rhombohedral Zn₃BeS₄ [R3m]
functional: r²SCAN
a-axis lattice thermal conductivity at 300 K (r2SCAN, phonon BTE): 19.32 W/(m K)
κL along b at 300 K (r2SCAN, phonon BTE): 19.32 W/(m K)
lattice contribution to the c-axis thermal conductivity at 300 K from Boltzmann transport theory at the r2SCAN level: 16.82 W/(m K)
mean free path above which phonons carry half of the heat at 300 K (Boltzmann transport, r²SCAN): 156.0 nm
directionally averaged lattice thermal conductivity κl at 300 K for a monoisotopic composition (Peierls–Boltzmann equation, r2SCAN): 19.78 W/(m K)
four-phonon contribution to the total scattering rate of heat-carrying phonons at 300 K (BTE, r2SCAN): 10.7 %

monoclinic Mg₂CdTe₃ [Cc]
functional: r²SCAN
a-axis lattice thermal conductivity at 300 K (r2SCAN, phonon BTE): 5.13 W/(m K)
κL along b at 300 K (r2SCAN, phonon BTE): 4.70 W/(m K)
lattice contribution to the c-axis thermal conductivity at 300 K from Boltzmann transport theory at the r2SCAN level: 5.28 W/(m K)
mean free path above which phonons carry half of the heat at 300 K (Boltzmann transport, r²SCAN): 169.3 nm
directionally averaged lattice thermal conductivity κl at 300 K for a monoisotopic composition (Peierls–Boltzmann equation, r2SCAN): 5.05 W/(m K)
four-phonon contribution to the total scattering rate of heat-carrying phonons at 300 K (BTE, r2SCAN): 17.5 %

ZnAlPS [R3m]
functional: r²SCAN
a-axis lattice thermal conductivity at 300 K (r2SCAN, phonon BTE): 22.66 W/(m K)
κL along b at 300 K (r2SCAN, phonon BTE): 22.66 W/(m K)
lattice contribution to the c-axis thermal conductivity at 300 K from Boltzmann transport theory at the r2SCAN level: 19.44 W/(m K)
mean free path above which phonons carry half of the heat at 300 K (Boltzmann transport, r²SCAN): 159.5 nm
directionally averaged lattice thermal conductivity κl at 300 K for a monoisotopic composition (Peierls–Boltzmann equation, r2SCAN): 22.41 W/(m K)
four-phonon contribution to the total scattering rate of heat-carrying phonons at 300 K (BTE, r2SCAN): 8.3 %

monoclinic Al₃AsSe₃ [Cm]
functional: r²SCAN
a-axis lattice thermal conductivity at 300 K (r2SCAN, phonon BTE): 9.20 W/(m K)
κL along b at 300 K (r2SCAN, phonon BTE): 17.23 W/(m K)
lattice contribution to the c-axis thermal conductivity at 300 K from Boltzmann transport theory at the r2SCAN level: 8.27 W/(m K)
mean free path above which phonons carry half of the heat at 300 K (Boltzmann transport, r²SCAN): 74.4 nm
directionally averaged lattice thermal conductivity κl at 300 K for a monoisotopic composition (Peierls–Boltzmann equation, r2SCAN): 12.10 W/(m K)
four-phonon contribution to the total scattering rate of heat-carrying phonons at 300 K (BTE, r2SCAN): 12.7 %

Cu2InGaSeS3 [P1]
functional: r²SCAN
a-axis lattice thermal conductivity at 300 K (r2SCAN, phonon BTE): 6.88 W/(m K)
κL along b at 300 K (r2SCAN, phonon BTE): 6.18 W/(m K)
lattice contribution to the c-axis thermal conductivity at 300 K from Boltzmann transport theory at the r2SCAN level: 7.11 W/(m K)
mean free path above which phonons carry half of the heat at 300 K (Boltzmann transport, r²SCAN): 183.5 nm
directionally averaged lattice thermal conductivity κl at 300 K for a monoisotopic composition (Peierls–Boltzmann equation, r2SCAN): 6.62 W/(m K)
four-phonon contribution to the total scattering rate of heat-carrying phonons at 300 K (BTE, r2SCAN): 13.5 %

orthorhombic AgNb₃O₈ [Ibam]
functional: r²SCAN
a-axis lattice thermal conductivity at 300 K (r2SCAN, phonon BTE): 2.37 W/(m K)
κL along b at 300 K (r2SCAN, phonon BTE): 2.14 W/(m K)
lattice contribution to the c-axis thermal conductivity at 300 K from Boltzmann transport theory at the r2SCAN level: 1.90 W/(m K)
mean free path above which phonons carry half of the heat at 300 K (Boltzmann transport, r²SCAN): 1.8 nm
directionally averaged lattice thermal conductivity κl at 300 K for a monoisotopic composition (Peierls–Boltzmann equation, r2SCAN): 2.14 W/(m K)
four-phonon contribution to the total scattering rate of heat-carrying phonons at 300 K (BTE, r2SCAN): 11.3 %

rhombohedral KDyO₂ [R3̄m]
functional: r²SCAN
a-axis lattice thermal conductivity at 300 K (r2SCAN, phonon BTE): 11.82 W/(m K)
κL along b at 300 K (r2SCAN, phonon BTE): 11.82 W/(m K)
lattice contribution to the c-axis thermal conductivity at 300 K from Boltzmann transport theory at the r2SCAN level: 4.03 W/(m K)
mean free path above which phonons carry half of the heat at 300 K (Boltzmann transport, r²SCAN): 33.0 nm
directionally averaged lattice thermal conductivity κl at 300 K for a monoisotopic composition (Peierls–Boltzmann equation, r2SCAN): 9.31 W/(m K)
four-phonon contribution to the total scattering rate of heat-carrying phonons at 300 K (BTE, r2SCAN): 8.4 %

Bi2Se3 [R-3m]
functional: r²SCAN+rVV10
a-axis lattice thermal conductivity at 300 K (r2SCAN, phonon BTE): 2.66 W/(m K)
κL along b at 300 K (r2SCAN, phonon BTE): 2.66 W/(m K)
lattice contribution to the c-axis thermal conductivity at 300 K from Boltzmann transport theory at the r2SCAN level: 0.80 W/(m K)
mean free path above which phonons carry half of the heat at 300 K (Boltzmann transport, r²SCAN): 33.4 nm
directionally averaged lattice thermal conductivity κl at 300 K for a monoisotopic composition (Peierls–Boltzmann equation, r2SCAN): 2.04 W/(m K)
four-phonon contribution to the total scattering rate of heat-carrying phonons at 300 K (BTE, r2SCAN): 6.0 %
lab value: thermal conductivity = 1.63 W/(m K) (roughly, in the basal plane, the lattice's part, at room temperature, on a bulk sample), thermal conductivity = 2.4 W/(m K) (tetradymite, 300 K)

AgIn3Sb2Te2 [P-4m2]
functional: r²SCAN+rVV10
remark: without scattering by electrons
a-axis lattice thermal conductivity at 300 K (r2SCAN, phonon BTE): 3.00 W/(m K)
κL along b at 300 K (r2SCAN, phonon BTE): 3.00 W/(m K)
lattice contribution to the c-axis thermal conductivity at 300 K from Boltzmann transport theory at the r2SCAN level: 1.90 W/(m K)
directionally averaged lattice thermal conductivity κl at 300 K for a monoisotopic composition (Peierls–Boltzmann equation, r2SCAN): 2.64 W/(m K)
phonon thermal conductivity κph in the direction where it is highest, from the Boltzmann equation with r2SCAN at 300 K: 3.00 W/(m K)

Na2GeSe3 [P21/c]
functional: r²SCAN
a-axis lattice thermal conductivity at 300 K (r2SCAN, phonon BTE): 0.62 W/(m K)
κL along b at 300 K (r2SCAN, phonon BTE): 0.48 W/(m K)
lattice contribution to the c-axis thermal conductivity at 300 K from Boltzmann transport theory at the r2SCAN level: 0.71 W/(m K)
mean free path above which phonons carry half of the heat at 300 K (Boltzmann transport, r²SCAN): 12.3 nm
directionally averaged lattice thermal conductivity κl at 300 K for a monoisotopic composition (Peierls–Boltzmann equation, r2SCAN): 0.61 W/(m K)
four-phonon contribution to the total scattering rate of heat-carrying phonons at 300 K (BTE, r2SCAN): 17.2 %

CdIn4As4Se [R3m]
functional: r²SCAN+rVV10
a-axis lattice thermal conductivity at 300 K (r2SCAN, phonon BTE): 10.49 W/(m K)
κL along b at 300 K (r2SCAN, phonon BTE): 10.49 W/(m K)
lattice contribution to the c-axis thermal conductivity at 300 K from Boltzmann transport theory at the r2SCAN level: 7.99 W/(m K)
mean free path above which phonons carry half of the heat at 300 K (Boltzmann transport, r²SCAN): 172.2 nm
directionally averaged lattice thermal conductivity κl at 300 K for a monoisotopic composition (Peierls–Boltzmann equation, r2SCAN): 9.72 W/(m K)
four-phonon contribution to the total scattering rate of heat-carrying phonons at 300 K (BTE, r2SCAN): 24.0 %

BaMo2O4(AsO4)2 [P21/c]
functional: r²SCAN
a-axis lattice thermal conductivity at 300 K (r2SCAN, phonon BTE): 2.63 W/(m K)
κL along b at 300 K (r2SCAN, phonon BTE): 1.43 W/(m K)
lattice contribution to the c-axis thermal conductivity at 300 K from Boltzmann transport theory at the r2SCAN level: 1.26 W/(m K)
mean free path above which phonons carry half of the heat at 300 K (Boltzmann transport, r²SCAN): 7.5 nm
directionally averaged lattice thermal conductivity κl at 300 K for a monoisotopic composition (Peierls–Boltzmann equation, r2SCAN): 1.77 W/(m K)
four-phonon contribution to the total scattering rate of heat-carrying phonons at 300 K (BTE, r2SCAN): 14.5 %